Simulation summary

HSE06 predicts that cubic gallium(III) arsenide has a calculated min. direct gap of 1.45 eV. As measured, GaAs (F-43m) has a band gap of 1.42 eV (298 K, direct).

r2SCAN gives RhTc2O6 (P42/mnm) (spin-restricted) an average volume per atom of 10.5 A^3/atom.

r²SCAN+U predicts that the (11-20) surface of Ca4Fe14O25 (R32) (remark: may be polar) has a surface energy γ of 1.20 J m-2.

r²SCAN+rVV10 gives the (010) surface of Co2ZnGa4Ge (P2) (spin-restricted) a surface energy γ of 1.38 J m-2.

r2SCAN gives phospham (P212121) an average volume per atom of 9.7 A^3/atom.

r²SCAN+rVV10 predicts that Zn5In4As4Te5 (Imm2) has a crystallographic density Dx of 5.65 g cm⁻³ and an E_coh of 2.88 eV/atom.

r²SCAN+rVV10 predicts that tin(IV) selenide (P63mc) has a ΔHf of -0.39 eV/atom. In the lab, SnSe2 (P-3m1) shows a formation enthalpy of -124.7 kJ/mol (298 K).

r²SCAN+rVV10 gives the (001) surface of CsRh4Ge3 (P4/mmm) a WF of 0.78 eV.

the study of doping limits (r²SCAN, against HSE06's band edges) gives LaZnAsO (R-3m) an n-type pinning energy below the CBM of 0.46 eV.

HSE06 with spin-orbit coupling where it matters, at 300 K gives Mg2InPSe2 (Imm2) a valence-band DOS effective mass md* from HSE06 of 1.43 m_e.

r²SCAN+rVV10 predicts that GaAlSe3 (Cc) has a net magnetic moment μ of 0.00 μ_B/atom.

r2SCAN predicts that Y-123 (Pmmm) has an average volume per atom of 13.2 A^3/atom. When it is measured, the volume is 13.24 Å³/atom (diffraction).